DFT results

Task: estimate the HSE06 hybrid DFT result for triple perovskite Nb<sub>2</sub>CoBa<sub>3</sub>O<sub>9</sub>.
Answer: computed least direct gap 3.52 eV

Q: What does HSE06 hybrid DFT give for Ti<sub>3</sub>Bi<sub>2</sub>Sm<sub>2</sub>O<sub>12</sub> (space group I4/mmm) (remark: 4f levels left out)?
A: The computed least direct gap is 4.00 eV, the computed band gap with spin-orbit coupling is 3.66 eV and the computed least direct gap with spin-orbit coupling is 3.98 eV.

Task: estimate the HSE06 hybrid DFT result for PuLi<sub>3</sub>N<sub>3</sub> (space group I4/mmm).
Answer: computed least direct gap 1.45 eV

Q: What does HSE06 hybrid DFT give for KRbGeSeS<sub>2</sub> (space group C2/m)?
A: The computed least direct gap is 3.06 eV and the computed band gap with spin-orbit coupling is 2.97 eV.

Task: estimate the HSE06 hybrid DFT result for C<sub>10</sub>H<sub>18</sub>N<sub>4</sub>O<sub>3</sub> (space group Cmcm).
Answer: computed least direct gap 3.88 eV and computed band gap with spin-orbit coupling 3.86 eV

Task: estimate the HSE06 hybrid DFT result for ordered CaTe<sub>0.5</sub>Se<sub>0.5</sub> (space group P4/mmm).
Answer: computed least direct gap 2.53 eV, computed band gap with spin-orbit coupling 2.28 eV and computed least direct gap with spin-orbit coupling 2.28 eV

Task: estimate the HSE06 hybrid DFT result for Mg2Ga2SeS4 (space group P-3m1).
Answer: computed least direct gap 1.34 eV, computed band gap with spin-orbit coupling 1.20 eV and computed least direct gap with spin-orbit coupling 1.20 eV

Q: What does HSE06 hybrid DFT give for PmRhTe (space group F-43m) (remark: 4f levels left out)?
A: The computed least direct gap is 1.22 eV, the computed band gap with spin-orbit coupling is 1.14 eV and the computed least direct gap with spin-orbit coupling is 1.16 eV.

Task: estimate the HSE06 hybrid DFT result for Li<sub>2</sub>SnB<sub>2</sub>O<sub>6</sub> (space group P-3).
Answer: computed least direct gap 6.11 eV, computed band gap with spin-orbit coupling 5.74 eV and computed least direct gap with spin-orbit coupling 6.10 eV

Q: What does HSE06 hybrid DFT give for KMoBr6 (space group C2/c)?
A: The computed least direct gap is 0.87 eV.

Q: What does GW (G₀W₀@r2SCAN) give for VCa<sub>2</sub>O<sub>4</sub> (space group Pbam)?
A: The computed least direct gap is 2.43 eV, the computed band gap with spin-orbit coupling is 2.31 eV, the distance between the two spins' valence tops is 1.91 eV, the distance between the two spins' conduction bottoms is 0.58 eV, the quasiparticle weight at valence top is 0.70 and the quasiparticle weight at conduction bottom is 0.70.

Q: What does HSE06 hybrid DFT give for BeSe<sub>2</sub>O<sub>5</sub> (space group P-1)?
A: The computed least direct gap is 4.81 eV and the computed band gap with spin-orbit coupling is 4.76 eV.

Q: What does HSE06 hybrid DFT give for C<sub>8</sub>H<sub>3</sub>Cl<sub>3</sub>N<sub>2</sub>O<sub>2</sub> (space group P-1)?
A: The computed least direct gap is 3.92 eV and the computed band gap with spin-orbit coupling is 3.88 eV.

Q: What does GW (G₀W₀@r2SCAN) give for Sr<sub>3</sub>SiO (space group Pnma)?
A: The computed least direct gap is 0.94 eV, the quasiparticle weight at valence top is 0.73, the quasiparticle weight at conduction bottom is 0.75, the computed band gap with spin-orbit coupling is 0.94 eV and the computed least direct gap with spin-orbit coupling is 0.94 eV.
Experiment gives Sr3SiO (Pnma) an optical gap of 0.84 eV (from a Tauc plot for a direct gap, at room temperature, by diffuse reflectance, on a pressed powder).

Task: estimate the HSE06 hybrid DFT result for Ra2GdPaO6 (space group Fm-3m).
Answer: computed least direct gap 5.41 eV and computed band gap with spin-orbit coupling 5.09 eV

Q: What does HSE06 hybrid DFT give for SrCsCl<sub>3</sub> (space group P4/mbm)?
A: The computed least direct gap is 6.67 eV and the computed band gap with spin-orbit coupling is 6.60 eV.

Task: estimate the HSE06 hybrid DFT result for Ti<sub>2</sub>MnSbO<sub>8</sub> (space group Cmmm).
Answer: computed least direct gap 2.69 eV and computed band gap with spin-orbit coupling 2.62 eV

Q: What does HSE06 hybrid DFT give for ordered ScI<sub>0.5</sub>Br<sub>1.5</sub> (space group C2/m)?
A: The computed least direct gap is 0.64 eV and the computed band gap with spin-orbit coupling is 0.64 eV.

Task: estimate the HSE06 hybrid DFT result for ScFeBa<sub>2</sub>O<sub>6</sub> (space group Fm-3m).
Answer: computed least direct gap 2.20 eV

Task: estimate the HSE06 hybrid DFT result for C<sub>7</sub>H<sub>5</sub>ClO<sub>3</sub> (space group P2<sub>1</sub>/c).
Answer: computed least direct gap 3.68 eV and computed band gap with spin-orbit coupling 3.61 eV

Task: estimate the r2SCAN meta-GGA result for ordered Sr<sub>0.5</sub>Ca<sub>0.5</sub>Ga<sub>2</sub>O<sub>4</sub> (space group Imm2).
Answer: computed least direct gap 3.30 eV

Q: What does HSE06 hybrid DFT give for Cd<sub>3</sub>Rb<sub>2</sub>Br<sub>8</sub> (space group C2/m)?
A: The computed least direct gap is 4.18 eV and the computed band gap with spin-orbit coupling is 4.09 eV.

Task: estimate the GW (G₀W₀@HSE06) result for CrAgTe<sub>2</sub> (space group R3m).
Answer: computed least direct gap 1.43 eV, computed band gap with spin-orbit coupling 0.46 eV, quasiparticle weight at valence top 0.78 and quasiparticle weight at conduction bottom 0.72

Task: estimate the HSE06 hybrid DFT result for RuTiScO₆ (space group P-31c).
Answer: computed least direct gap 2.52 eV

Task: estimate the r2SCAN meta-GGA result for LiBrO<sub>4</sub>·H<sub>2</sub>O (space group C2/c).
Answer: computed least direct gap 4.23 eV

Task: estimate the HSE06 hybrid DFT result for Rb3Na2UF9 (space group P-3m1).
Answer: computed least direct gap 3.65 eV

Q: What does r2SCAN+U give for MnLiNaO<sub>3</sub> (space group C2/m)?
A: The computed least direct gap is 2.58 eV.

Task: estimate the HSE06 hybrid DFT result for Pa<sub>2</sub>Tl<sub>3</sub>NaS<sub>6</sub> (space group C2/m).
Answer: computed least direct gap 1.65 eV

Task: estimate the HSE06 hybrid DFT result for SnSeS (space group Pmn21).
Answer: computed least direct gap 1.57 eV, computed band gap with spin-orbit coupling 1.35 eV and computed least direct gap with spin-orbit coupling 1.54 eV
When SnSeS (alloy, P-3m1) is measured, the band gap is 1.59 eV (nanostructure, diffuse reflectance).

Q: What does HSE06 hybrid DFT give for NiBe<sub>2</sub>Yb<sub>2</sub>Si<sub>2</sub>O<sub>10</sub> (space group P2<sub>1</sub>/c)?
A: The computed least direct gap is 3.73 eV.

Q: What does HSE06 hybrid DFT give for NaCaZnScSi4O12 (space group C2)?
A: The computed least direct gap is 6.82 eV and the computed band gap with spin-orbit coupling is 6.62 eV.

Q: What does HSE06 hybrid DFT give for PuPbTlBr<sub>6</sub> (space group P-31c)?
A: The computed least direct gap is 3.18 eV.